We ran revPBE on Ga substituting for Si (site 1 of 2) in α-Si₃N₄ (P31c, trigonal) (1 of 12 replaced) and found that its calculated widest gap near the Fermi level is 4.749 eV and its calculated gap between filled and empty levels is 0.000 eV. Experiment gives undoped Si3N4 (P31c) an optical gap of 5.6 eV (powder, diffuse reflectance edge). When Nb1 Si6 Ta2(001) (C222, orthorhombic) (13.1 Å slab) is calculated with RPBE, the work function is 3.9 eV. When ScAlN2 (C2/m) is calculated with PBE, the calculated widest gap near the Fermi level is 0.741 eV and the calculated gap between filled and empty levels is 0.741 eV. When ordered Cd₀.₅Zn₀.₅Te(112̄0) (P3m1, trigonal) (8.8 Å slab) is calculated with PBE, the electron affinity is 3.5 eV.